DFT results

formula & space group & case & experiment & theory & remark & result \\
\hline
Li3O4Sb & I4/mmm, No. 139 & +2.4% (001) biaxial strain, out-of-plane dimension fixed & - & DFT (PBEsol) & - & lowest zone-center optical phonon frequency (negative if imaginary) -95.15 cm^-1; mean high-frequency relative permittivity 4.249; directionally averaged long-wavelength refractive index 2.061; birefringence Δn (n_e − n_o) -0.076 \\
YSc7N8 & P2/m & -4.5% biaxial strain in the (001) plane & - & PET-OMat-S (machine-learned potential) & - & strain energy 72.50 meV per atom; mean in-plane stress (negative in compression) -23.18 GPa \\
SnSi4C2Ge3 & Cm & +1% biaxial strain in the (001) plane & - & DFT (PBEsol) & - & V/N 18 Å³ per atom \\
cubic GeTe & Fm-3m, No. 225 & - & GeTe (R3m): bulk modulus 35 GPa (synchrotron powder XRD in a diamond anvil cell) & r2SCAN meta-GGA & - & bulk modulus 52 GPa \\
Co3FeSe8 & R-3, No. 148 & - & - & PET-OMat-S (machine-learned potential) & without LO-TO splitting & highest-frequency Γ mode without LO–TO splitting 267 cm^-1 \\
HfN3NbTi & Imm2, No. 44 & - & - & SevenNet-0 (machine-learned potential) & - & lowest zone-center optical phonon frequency (negative if imaginary) 40.80 cm^-1 \\
Al5AsGaN5 & P3m1, No. 156 & - & - & DFT-LDA & - & calculated energy gap 0.0 eV \\
MgRuSn4 & I4/mcm, No. 140 & biaxially strained by -2.4% in the (001) plane & unstrained MgRuSn4 (I4/mcm): a = 6.747, c = 11.181 Å (diffraction) & DFT (PBE) & - & lattice constant a 6.686 Å; cell parameter along the c axis 11.55 Å; ρ_calc 7.720 g/cm^3; mean distance to the closest neighbouring atom 2.840 Å; shortest center-to-vertex distance in the Ru coordination polyhedron 2.831 Å; maximum distance from Ru to its first-shell neighbors 2.888 Å \\
layered LiNbO2 & - & - & volume 9.66 Å³/atom (diffraction) & DFT (PBE) & - & V/N 10 Å³ per atom \\
AsGa2In2P2Sb & Pmm2, No. 25 & - & - & PBE+D3(BJ) & doubtful: it includes the strain energy of another functional's geometry & ΔH_f -0.2 eV per atom \\
Mg3O4Zn & Pm-3m, No. 221 & [111] axis strained uniaxially by -1.2% & - & rigid-ion Morse (force field) & - & V/N 9 Å³ per atom \\
Bi2S2Te & I41md, No. 109 & - & - & r²SCAN+D3(BJ) & - & calculated E_g (direct) 1.474 eV \\